formula	space group	system	theory	energy of formation [eV/atom]	measured
lithium beryllium aluminum oxide LiBeAlO₃	P6₃mc	-	r2SCAN	-2.95	-
rhombohedral cesium germanium bromide	-	-	PBE	-1.14	-
calcium lanthanum titanium oxide CaLa₂TiO₆	P2₁/c	-	r²SCANh	-3.61	-
zirconium nickel germanide ZrNiGe	P6₃mc	-	PBE	-0.77	-
SrGe2S5	Fdd2	-	r2SCAN	-0.86	-
platinum boride Pt₂B	Pnnm	-	r2SCAN	-0.28	-
rubidium neptunium fluoride Rb₂NpF₆	Cmcm	-	r2SCAN	-3.63	-
iron vanadium oxide Fe₃V₂O₈	R3̄m	-	r2SCAN	-2.03	-
Gd-Pt-In compound GdPt₄In	F4̄3m	-	PBE	-0.81	-
barium molybdenum oxide BaMoO₃	P4/mmm	-	r²SCAN+U	-2.62	BaMoO3 (cubic perovskite, Pm-3m): formation enthalpy -1228 kJ/mol (powder, 298.15 K, oxygen bomb calorimetry)
2H-lanthanum dibromide	-	-	r²SCAN+rVV10	-2.06	-
magnesium iron tin oxide MgFeSn₂O₆	P1	-	r²SCAN+U	-2.06	-
cesium potassium tin iodide CsKSnI₆	Cm	-	r²SCAN+rVV10	-1.02	-
Sr₂ZnWO₆ (strontium zinc tungstate)	C2/m	spin-unpolarized	r²SCAN+U	-2.70	-
calcium cobalt ruthenium oxide Ca₂CoRuO₅	Cc	-	r²SCAN+U	-2.16	-
magnesium nickel oxide MgNiO₂	P2/m	-	r²SCAN+U	-2.14	-